MACE-MPA-0 (machine-learned potential) run on Mo5B2Si (T2), +2.4% biaxial strain in the (001) plane, other dimensions held finished: total energy per atom referenced to zero strain = 31.25 meV atom⁻¹, average in-plane normal stress (+ tensile, − compressive) = 15.00 GPa
PBEsol run on TiHfSr2O6 (P4/mmm), at 2.5 GPa (remark: doubtful) finished: mh* (harmonic average over directions) = 1.219 mₑ
PET-MAD-S 1.6 (machine-learned potential) run on HgRbCl3 (Pm-3m) finished: G_VRH = 12.47 GPa, Hill-averaged Young's modulus = 33.16 GPa, second-order elastic constant C11 = 55.64 GPa, second-order elastic constant C12 = 20.80 GPa, second-order elastic constant C44 = 9.95 GPa, ν_VRH = 0.330
LAK run on hcp Zn (P63/mmc) finished: V/N = 15.2 Å^3/atom; vs experimental value: volume 15.21 Å³/atom (diffraction)
MACE-MPA-0 (machine-learned potential) run on beta-Mn2V2O7 (C2/m), -2.4% uniaxial strain along [010] finished: V/N = 13.4 Å^3/atom; vs experimental value: unstrained Mn2V2O7 (C2/m): volume 12.85 Å³/atom (diffraction)
MACE-MPA-0+D3(BJ) (machine-learned potential) run on Ga2Al2PSb3 (Pm), +1.5% biaxial strain in the (001) plane finished: total energy per atom referenced to zero strain = 4.205 meV atom⁻¹, average in-plane normal stress (+ tensile, − compressive) = 1.661 GPa
MACE-MPA-0 (machine-learned potential) run on Ni3Pt3Fe2 (Cmmm) (remark: without LO-TO splitting) finished: highest optical phonon frequency at Γ = 219 cm⁻¹
PBE+U run on MnLi3F7 (R3m) finished: calculated gap between occupied and unoccupied bands at the sampled k-points (may overestimate the band gap, reported as 0 below 0.1 eV) = 1.79 eV
PBEsol run on W2VCN2 (Amm2) finished: length of lattice vector a = 2.780 Å, lattice parameter b = 2.842 Å, lattice constant c = 14.66 Å, D_calc = 13.15 g/cm³, mean NN distance = 2.133 Å
PET-OMat-S (machine-learned potential) run on InGaAlSb3 (P3m1) (remark: without LO-TO splitting) finished: highest optical phonon frequency at Γ = 302 cm⁻¹
PBEsol run on cubic PbF2 finished: D_calc = 7.958 g/cm³, mean NN distance = 2.552 Å, length of lattice vector a = 5.893 Å, average distance from the Pb site to its 8 nearest neighbors = 2.552 Å; vs experimental value: density 7.74 g/cm³ (fluorite, single crystal, 296.55 K), a = 5.94 Å
LDA run on PtNi2 (I4/mmm), +1.6% uniaxial strain along [110] finished: average DOS within approximately ±0.2 eV of the Fermi level = 1.720 states/eV per atom, average vF = 2.680 10⁵ m/s, spin polarization around the Fermi energy = -65.95 %, largest on-site spin moment = 0.703 Bohr magnetons
PET-OMat-S (machine-learned potential) run on Co4CdO5 (I-4m2) (remark: without LO-TO splitting) finished: highest optical phonon frequency at Γ = 514 cm⁻¹
r²SCAN run on Cd2MgSe3 (P2_1), -1% uniaxial strain along [010] finished: length of lattice vector a = 4.324 Å, lattice parameter b = 7.010 Å, lattice constant c = 11.25 Å, D_calc = 4.823 g/cm³, mean NN distance = 2.598 Å, shortest center-to-vertex distance in the Cd coordination polyhedron = 2.650 Å
HSE06 run on ordered W0.5Mo0.5O3, 2D sheet, +1.5% biaxial strain in its plane finished: calculated smallest direct gap = 1.739 eV
PBEsol run on FeCl3 (Pm-3m), at 4 GPa finished: V/N = 24.0 Å^3/atom; vs experimental value: FeCl3 (R-3) at ambient pressure: volume 23.04 Å³/atom (diffraction)
HSE06@PBE run on SrLi4Te2Br2 (P4/mmm), on the lattice of Li4SrSe2Br2 finished: calculated VBM–CBM gap = 3.39 eV
PBEsol run on Zn2CdMgTe4 (Cm) finished: length of lattice vector a = 16.37 Å, lattice parameter b = 4.412 Å, lattice constant c = 7.697 Å, D_calc = 5.238 g/cm³, mean NN distance = 2.676 Å, cell angle beta (conventional cell) = 117.5 degrees
LDA run on AlB3N3As (Pmm2) finished: conduction-band effective mass = 0.56 mₑ
r²SCAN run on PbGeC2 (P-4m2), +1% uniaxial strain along [110] finished: total energy per atom referenced to zero strain = 0.789 meV atom⁻¹, longitudinal stress in uniaxial tension (+) or compression (−) = 1.746 GPa
rev-vdW-DF2 run on Pb2BiTaO6 (Pmm2) finished: V/N = 17.0 Å^3/atom
B3LYP run on TiSnS2Se2 (P3m1), +0.5% biaxial strain in the (0001) plane (remark: doubtful: the step to a band edge, which was taken from another method's bands, may not hold here) finished: calculated smallest direct gap = 1.447 eV
SevenNet-0 (machine-learned potential) run on GeSiC2 (R3m) finished: lowest optical phonon frequency at Γ (imaginary shown as negative) = 200.8 cm⁻¹
LDA run on CdGe2CuO4 (Pmm2), at 6 GPa finished: V/N = 11.3 Å^3/atom